Simulation summary

Formula, Symmetry, System, experiment, Functional, Remark, Result
ordered Ca3Si0.5Ge0.5O, P4/mmm, (2+2) SL, -, HSE, "doubtful: differences from other cells or methods may come from unequal k-meshes, smearings or other settings", lattice parameter a 4.709 Å; cell length c 18.84 Å; average nearest-neighbor distance around Ge (CN = 12) 3.333 Å; average nearest-neighbor distance around Si (CN = 12) 3.328 Å
NiCoHf2, Amm2, -, -, r²SCAN, -, lattice parameter a 4.071 Å; length of lattice vector b 3.184 Å; cell length c 9.657 Å; volumetric mass density 12.59 g/cc; mean nearest-neighbour distance 2.625 Å; average nearest-neighbor distance around Ni (CN = 9) 2.649 Å
Ga3AsSb2, F222, -, -, r²SCAN, -, lattice parameter a 3.114 Å; length of lattice vector b 7.499 Å; cell length c 22.54 Å; volumetric mass density 6.656 g/cc; mean nearest-neighbour distance 2.728 Å; average nearest-neighbor distance around Ga (CN = 6) 2.883 Å
Ni2TeSe6, P-31m, -, -, GGA-PBEsol, -, lattice parameter a 6.481 Å; cell length c 4.868 Å; volumetric mass density 6.740 g/cc; mean nearest-neighbour distance 2.471 Å; average nearest-neighbor distance around Se (CN = 2) 2.433 Å
tin antimonide, Pmma, (3+3) SL, -, r²SCAN, "doubtful: the k-mesh, or the interpolation on it, may be too coarse", lattice parameter a 5.961 Å; length of lattice vector b 18.07 Å; cell length c 3.162 Å
CoMnSi, Pnma, -, "a = 5.863, b = 3.689, c = 6.859 Å (polycrystal, 295 K, X-ray diffraction, on the paper's own axes)", GGA-PBEsol, -, lattice parameter a 5.612 Å; length of lattice vector b 3.599 Å; cell length c 6.778 Å; volumetric mass density 6.888 g/cc; mean nearest-neighbour distance 2.308 Å; average nearest-neighbor distance around Co (CN = 4) 2.237 Å
GaCuSrN, P4/nmm, -, -, r²SCAN, -, lattice parameter a 3.781 Å; cell length c 9.599 Å; volumetric mass density 5.685 g/cc; mean nearest-neighbour distance 2.186 Å; mean Ga NN distance 1.828 Å
RhTa, P4/mmm, -, -, r²SCAN, -, lattice parameter a 2.858 Å; cell length c 3.836 Å; volumetric mass density 15.04 g/cc; mean nearest-neighbour distance 2.786 Å; average nearest-neighbor distance around Ta (CN = 12) 2.810 Å
ordered In0.5Ga0.5Se, -, "freestanding sheet, parallel bilayer, Se-on-Se stacking", -, r2SCAN+D3(BJ), -, lattice parameter a 3.874 Å; mean nearest-neighbour distance 2.555 Å; vertical distance between the top and bottom atoms 14.03 Å; center-to-center interlayer distance 8.953 Å
cubic potassium metaniobate, -, -, "a = 4.007 Å (perovskite, single lattice constant given, cubic cell implied), density = 4.634 g/cm³ (cubic perovskite, calculated from crystal structure)", HSE, -, lattice parameter a 3.980 Å; volumetric mass density 4.741 g/cc; mean nearest-neighbour distance 2.155 Å; average nearest-neighbor distance around K (CN = 12) 2.814 Å
Ca6S5, C2/m, -, -, r²SCAN, -, lattice parameter a 6.966 Å; length of lattice vector b 12.06 Å; cell length c 6.967 Å; volumetric mass density 2.411 g/cc; mean nearest-neighbour distance 2.844 Å; conventional unit-cell parameter β 109.5 deg
NiBaS3, P6_3/mmc, -, -, r²SCAN, -, lattice parameter a 6.608 Å; cell length c 5.740 Å; volumetric mass density 4.471 g/cc; mean nearest-neighbour distance 2.486 Å; average nearest-neighbor distance around Ba (CN = 12) 3.415 Å
CaCuBi, F-43m, -, -, r²SCAN, -, lattice parameter a 6.642 Å; volumetric mass density 7.085 g/cc; mean nearest-neighbour distance 2.876 Å; average nearest-neighbor distance around Bi (CN = 4) 2.876 Å
nickel monotelluride, -, "freestanding sheet, 2L, parallel, top-layer Te over bottom-layer Ni", -, r2SCAN+D3(BJ), -, lattice parameter a 3.791 Å; mean nearest-neighbour distance 2.466 Å; vertical distance between the top and bottom atoms 10.17 Å; center-to-center interlayer distance 6.629 Å
zirconium disulphide, R-3m, -, "ZrS2 (hexagonal, P-3m1): density = 3.87 g/cm³", r2SCAN+rVV10, -, lattice parameter a 3.676 Å; cell length c 35.52 Å; volumetric mass density 3.724 g/cc; mean nearest-neighbour distance 2.566 Å; average nearest-neighbor distance around S (CN = 3) 2.566 Å
PtPdGe, P6_3mc, -, -, r²SCAN, -, lattice parameter a 4.091 Å; cell length c 6.631 Å; volumetric mass density 12.93 g/cc; mean nearest-neighbour distance 2.508 Å; average nearest-neighbor distance around Ge (CN = 7) 2.521 Å
ZnSnS2, -, "freestanding sheet, two monolayers stacked with a 180° twist, sulfur above sulfur", -, r2SCAN+rVV10, -, lattice parameter a 3.793 Å; mean nearest-neighbour distance 2.427 Å; vertical distance between the top and bottom atoms 12.46 Å; center-to-center interlayer distance 7.878 Å
Sr2MnZnO2S2, P3m1, -, -, r²SCAN, -, lattice parameter a 3.951 Å; cell length c 11.66 Å; volumetric mass density 4.126 g/cc; mean nearest-neighbour distance 2.170 Å; average nearest-neighbor distance around S (CN = 3) 2.449 Å
NbTi3, Pmmn, -, -, r²SCAN, -, lattice parameter a 4.714 Å; length of lattice vector b 5.623 Å; cell length c 5.261 Å; volumetric mass density 5.632 g/cc; mean nearest-neighbour distance 2.760 Å; average nearest-neighbor distance around Nb (CN = 12) 2.925 Å
Al3Cu2Sc, P6/mmm, -, -, r²SCAN, -, lattice parameter a 5.201 Å; cell length c 3.987 Å; volumetric mass density 4.497 g/cc; mean nearest-neighbour distance 2.580 Å; average nearest-neighbor distance around Al (CN = 8) 2.548 Å
InAuHf, F-43m, -, -, r²SCAN, -, lattice parameter a 6.422 Å; volumetric mass density 12.29 g/cc; mean nearest-neighbour distance 2.781 Å; average nearest-neighbor distance around In (CN = 4) 2.781 Å
WVC2, Imm2, -, -, r²SCAN, -, lattice parameter a 2.887 Å; length of lattice vector b 5.509 Å; cell length c 4.974 Å; volumetric mass density 10.87 g/cc; mean nearest-neighbour distance 2.155 Å; average nearest-neighbor distance around C (CN = 6) 2.159 Å
zirconium(IV) selenide, R3m, -, ZrSe2 (P-3m1): density = 5.47 g/cm³, r2SCAN+rVV10, -, lattice parameter a 3.693 Å; cell length c 19.48 Å; volumetric mass density 5.394 g/cc; mean nearest-neighbour distance 2.711 Å; average nearest-neighbor distance around Zr (CN = 6) 2.712 Å
ZrCuSiAs-type LaZnAsO, P4/nmm, -, "a = 4.096, c = 9.07 Å (single crystal, single-crystal X-ray diffraction)", r²SCAN, -, lattice parameter a 4.089 Å; cell length c 9.109 Å; volumetric mass density 6.439 g/cc; mean nearest-neighbour distance 2.469 Å; average nearest-neighbor distance around La (CN = 4) 2.379 Å
δ′-dititanium nitride, I4_1/amd, -, "a = 4.14, c = 8.805 Å (α, tetragonal); Ti2N (P42/mnm): density = 4.91 g/cm³ (X-ray density)", r²SCAN, -, lattice parameter a 4.135 Å; cell length c 8.864 Å; volumetric mass density 4.810 g/cc; mean nearest-neighbour distance 2.052 Å; average nearest-neighbor distance around N (CN = 6) 2.067 Å
Ni2Ir3, R-3m, -, -, r²SCAN, -, lattice parameter a 2.675 Å; cell length c 31.57 Å; volumetric mass density 17.67 g/cc; mean nearest-neighbour distance 2.584 Å; average nearest-neighbor distance around Ni (CN = 12) 2.629 Å
Ni3Ta2, P4/nmm, -, -, r²SCAN, -, lattice parameter a 3.145 Å; cell length c 13.62 Å; volumetric mass density 13.26 g/cc; mean nearest-neighbour distance 2.578 Å; average nearest-neighbor distance around Ta (CN = 10) 2.675 Å
GaTi2C MAX phase, P6_3/mmc, -, "a = 3.07, c = 13.52 Å (MAX phase)", r²SCAN, -, lattice parameter a 3.071 Å; cell length c 13.36 Å; volumetric mass density 5.400 g/cc; mean nearest-neighbour distance 2.288 Å; average nearest-neighbor distance around C (CN = 6) 2.110 Å
LaZnSi, I41md, -, -, r²SCAN, -, lattice parameter a 4.287 Å; cell length c 14.67 Å; volumetric mass density 5.725 g/cc; mean nearest-neighbour distance 2.710 Å; average nearest-neighbor distance around Zn (CN = 3) 2.460 Å
Ni2Ta3, I4/mmm, -, -, GGA-PBEsol, -, lattice parameter a 3.148 Å; cell length c 14.96 Å; volumetric mass density 14.79 g/cc; mean nearest-neighbour distance 2.632 Å; average nearest-neighbor distance around Ni (CN = 9) 2.588 Å
Ni2AsSe2, -, "freestanding sheet, 2L, parallel, top-layer Se over bottom-layer As", -, r2SCAN+D3(BJ), -, lattice parameter a 3.566 Å; mean nearest-neighbour distance 2.372 Å; vertical distance between the top and bottom atoms 12.55 Å; center-to-center interlayer distance 7.712 Å
wurtzite-derived Zn2SbN3, Cmc21, -, -, HSE, -, lattice parameter a 10.03 Å; length of lattice vector b 5.772 Å; cell length c 5.395 Å; volumetric mass density 6.267 g/cc; mean nearest-neighbour distance 1.992 Å; average nearest-neighbor distance around Zn (CN = 4) 2.060 Å